DFT results

crystal	symmetry	system	theory	remark	result	experiment
HfZrSiGeO8	No. 119	-	r2SCAN	-	electron effective mass 1.67 m_0	-
NbVN2	P-62m	-	r2SCAN	doubtful: it includes the strain energy of another functional's geometry	relative energy E_rel (reference: P-6 ordering) -12.13 meV per atom	-
Li6BiAs	P4/mmm	-	HSE03	-	computed E_g (direct) 1.034 eV	-
ordered Ga0.5In1.5O3	No. 8	+2.4% equibiaxial strain in (001)	LDA	-	computed electronic band gap 0.76 eV	-
KAuMnS2	No. 119	-	PW91	not the ground state	hole eff. mass (directional harmonic avg.) 1.629 m_0; maximum local spin moment 4.258 μB	-
Li2MgPb	Fm-3m	-	PBEsol	-	a-axis length 6.746 Å; ρ_calc 5.310 g/cm³; avg. NN distance r_NN 2.921 Å	a = 6.822 Å (diffraction)
ordered Ge0.2Si0.8C	No. 160	same cell size and shape as SnSi4C5	WC	-	electron effective mass 0.31 m_0	-
ordered Ba0.75Ca0.25Cl2	No. 221	-	PET-MAD-S 1.6+D3(BJ) (machine-learned potential)	-	G_VRH 12.49 GPa; VRH Young's modulus 33.68 GPa; c11 65.73 GPa; c12 22.76 GPa; c44 8.54 GPa; polycrystalline Poisson's ratio ν (Hill average) 0.349	-
CuInSn2	P-6m2	-	LDA	-	E_f 0.07 eV per atom	-
ZrCuInBi	No. 129	-	PBE	-	N(E) within ~0.2 eV of E_F 0.440 states/eV per atom	-
Sr2RuSnO6	No. 12	-	LDA	doubtful: it includes the strain energy of another functional's geometry	E_f -2.41 eV per atom	-
Co2NiSi6	No. 164	under an applied pressure of 16 GPa	r2SCAN	-	a-axis length 3.671 Å; lattice parameter c 9.042 Å; ρ_calc 5.429 g/cm³; avg. NN distance r_NN 2.233 Å; shortest Si nearest-neighbour distance 2.215 Å; longest center-to-vertex distance in the Si coordination polyhedron 2.602 Å	-
VNbAl6	No. 12	under an applied pressure of 8 GPa	PBEsol	-	cell volume per atom 14.3 A^3/atom	-
Ga4Al2P5As	No. 8	+1% equibiaxial strain in (001)	PBE	-	computed E_g (direct) 1.328 eV	-
Rh3FeO6	Cmmm	-	PBE+U	-	a-axis length 7.204 Å; b 10.11 Å; lattice parameter c 3.091 Å	-
antifluorite lithium selenide	-	-	PBE+D3	-	hole eff. mass (directional harmonic avg.) 0.567 m_0	-
AuBiAsBr	No. 160	-	PET-OMAD-S+D3(BJ) (machine-learned potential)	-	cell volume per atom 28.9 A^3/atom	-
Na2Mg5Sn3	No. 139	+1.5% equibiaxial strain in (001)	PBEsol	-	lattice strain perpendicular to the (001) planes -1.932 %	-
PtAl3	No. 123	-	LDA	-	N(E) within ~0.2 eV of E_F 0.329 states/eV per atom; average band velocity magnitude at E_F 8.465 10⁵ m/s	-
delafossite InAgO2	-	-	r2SCAN	-	cell volume per atom 14.8 A^3/atom	volume = 14.63 Å³/atom (diffraction)
In2AlAsSb2	F222	-3% biaxial strain in the (001) plane	TPSS	-	computed electronic band gap 0.00 eV	-
Ca2ZrTiO6	P4mm	-	rigid-ion Morse (force field)	doubtful: it relaxed to a cell whose proportions differ from the given one's by over 8%; without LO-TO splitting	highest phonon wavenumber at q = 0 (without LO–TO splitting) 1045 cm⁻¹	-
Hg3Al2S6	No. 146	-	SevenNet-l3i5 (machine-learned potential)	-	cell volume per atom 25.5 A^3/atom	-
MgZn7S6Se2	No. 156	-1.5% equibiaxial strain in (0001)	r2SCAN	-	hole eff. mass (directional harmonic avg.) 0.446 m_0; E_strain 4.564 meV per atom; mean in-plane stress (negative in compression) -2.311 GPa	-
PdNiGe	No. 129	-	PBE	-	computed electronic band gap 0.00 eV	-
WMoS2Se2	No. 187	+0.5% equibiaxial strain in (0001)	HSE06@PBE	-	computed electronic band gap 1.26 eV	WMoS2Se2 (alloy, P63/mmc): optical gap = 1.74 eV (nanostructure, UV-Vis absorbance)
YAlO3 (yttrium orthoaluminate)	No. 167	ε_biax = +1.5% in the (0001) plane, all other strains zero	PBEsol	-	E_strain 7.062 meV per atom; mean in-plane stress (negative in compression) 7.706 GPa	-
PbSnO2	-	freestanding sheet, uniaxial Δa/a_0 = -0.75%, with a the shortest lattice vector	PBEsol	doubtful	E_vac − E_CBM 3.16 eV	-
Pd3Ni3Mn2N2	No. 99	-0.8% [001] uniaxial strain	SevenNet-l3i5 (machine-learned potential)	-	cell volume per atom 12.5 A^3/atom	-
Hf2TeSeS2	-	freestanding sheet	WC	-	E_vac − E_CBM 4.95 eV	-
Hg8S4Te3Se	No. 156	-	PBE+D3(BJ)	doubtful: it includes the strain energy of another functional's geometry	E_f -0.11 eV per atom	-
Al2NP	P3m1	-2.25% biaxial strain in the (10-10) plane	HSE06	doubtful: the step to a band edge, which was taken from another method's bands, may not hold here	computed electronic band gap 0.00 eV	-